Calculated properties

Ag2HgSnSe2S2 (C2, no. 5), (1 0 1) surface plane by r2SCAN+rVV10 → surface energy γ 0.47 J/m²
Ti2Ge3 (Cmce, no. 64), (1 5 0) surface plane by r2SCAN → surface energy γ 1.35 J/m²
rutile-type nickel(II) fluoride by r2SCAN+U → computed band gap 4.77 eV; vs measured: band gap = 9.0 eV
Y3CdN (Imma), (101) surface by r2SCAN → surface energy γ 1.20 J/m²
wolframite-type ScNbO4 (P2/c) by G₀W₀@r2SCAN → computed direct–fundamental quasiparticle gap difference (G₀W₀, electron–hole interaction neglected) 0.04 eV
V7W2Mo2 (C2/m, no. 12), (0 0 1) surface plane by r2SCAN → work function φ 4.07 eV
Nd5Ru19P12 (P-62m, no. 189) by r2SCAN (remark: 4f moments left out) → net spin moment 0.00 μ_B/atom
BaSrSi4O4N4 (P1, no. 1) by HSE06 → heat of formation -2.16 eV/atom
Gd3Ni7B2 (P6_3/mmc, no. 194) by r2SCAN (remark: the magnetic order is undecided) → maximum local magnetic moment 7.12 Bohr magnetons, Js 0.53 T, magnitude of the spin polarization at the Fermi level 9 %, E(lowest non-FM order) − E(FM) -4 meV per magnetic atom; vs measured: saturation moment per atom = 1.74 μB (4.2 K, at 7 T)
Ba4Mo3O10 (I4/mmm) by r2SCAN+U → volumetric mass density 6.67 g/cm³, E_hull (compound itself excluded from the hull) 11 meV/atom
TiTaSi (Fddd, no. 70), (0 1 3) surface plane by r2SCAN → work function φ 4.31 eV
Bi3InSe6 (R3m) by HSE06, with r2SCAN's spin-orbit correction → computed absorber band gap in the cell 0.37 eV; vs measured: Bi1.5In0.5Se3 (alloy, R-3m): band gap = 0.6 eV (film, optical)
CoNb3S6 (P6_322, no. 182) by r2SCAN+rVV10 → V/N 17.2 Å3/atom
ZnV2O6 (zinc metavanadate) (Pbcn, no. 60) by r2SCAN+U → V/N 10.0 Å3/atom; vs measured: ZnV2O6 (C2): volume = 11.07 Å³/atom (diffraction)
CaN2 (I4/mmm) by r2SCAN → heat of formation -0.65 eV/atom
AuBe5-type ZrNi5, (1 1 0) surface plane by r2SCAN → surface energy γ 2.38 J/m²
Nb2InC MAX phase (P63/mmc) by the RPA on formation and cohesion (on r2SCAN's orbitals) → cohesive energy E_coh from ACFDT-RPA 6.40 eV/atom
Na2GaH5 (C2/c, no. 15) by r2SCAN+rVV10 (remark: the crystal is unstable) → average H2 desorption energy for complete release 0.16 eV per molecule
HgCdO2 (C2/m) by r2SCAN+rVV10 → computed direct gap Eg^dir 1.07 eV
Fe4CoAl2 (R-3m, no. 166) by r2SCAN → net spin moment 1.54 μ_B/atom
Sr2RhO4 (I4/mmm) by r2SCAN+DMFT at 600 K → minimum of the magnetic-ion character at the VBM and at the CBM (DMFT, 0 if gapless or if the gap is set by a wide band) 0.00 %
Hf2GaN (P63/mmc) by r2SCAN → volumetric mass density 11.90 g/cm³, E_hull (compound itself excluded from the hull) 46 meV/atom, cohesive energy 6.30 eV/atom, DOS at EF 0.29 per eV per atom
FeGa (R-3m) by PBEsol+DMFT at 600 K with a fixed double counting, paramagnetic → paramagnetic DMFT band gap 0.0 eV, maximum instantaneous local moment along a single axis (DMFT) 2.25 Bohr magnetons, long-time μ_loc (DMFT) 1.65 Bohr magnetons
In2S3 (indium(III) sulfide) (R-3c, no. 167) by r2SCAN → heat of formation -0.75 eV/atom; vs measured: In2S3 (SOL-A): formation enthalpy = -85 kcal/mol (298 K)
Ta3AlC2 MAX phase by r2SCAN with spin-orbit coupling → E_inv (r2SCAN, negative for inverted bands) -3.45 eV
TlPbSe2 (Pmmn, no. 59) by r2SCAN+rVV10 → G 17 GPa, elastic modulus 45 GPa
CaPd3 (Pm-3m) by r2SCAN → net spin moment 0.00 μ_B/atom
CaV2O5 (Pmmn, no. 59) by r2SCAN+U → K0 80 GPa
CaInSb (Cmcm, no. 63) by vdW-DF-cx → volumetric mass density 5.05 g/cm³, E_hull (compound itself excluded from the hull) 32 meV/atom, DOS at EF 0.11 per eV per atom
Al2SnO5 (Cmcm, no. 63) by AFQMC on the volume (with the RPA's size correction) → bulk modulus K calculated with AFQMC 184 GPa, volume from auxiliary-field quantum Monte Carlo 10.94 Å3/atom, AFQMC volume correction 0.0 %
EuCu3Fe4O12 (Im-3), (310) surface by r2SCAN → surface energy γ 1.40 J/m²
Ti5Ga3 (I4/mcm, no. 140) by r2SCAN+DMFT at 600 K with a fixed double counting, paramagnetic → paramagnetic DMFT band gap 0.0 eV, ratio of the DMFT effective mass to the band mass 1.34, DMFT Sommerfeld coefficient Cel/T per formula unit 29.7 mJ/(mol K²), maximum instantaneous local moment along a single axis (DMFT) 1.62 Bohr magnetons, max. long-lived local moment mz (DMFT, PM phase) 0.40 Bohr magnetons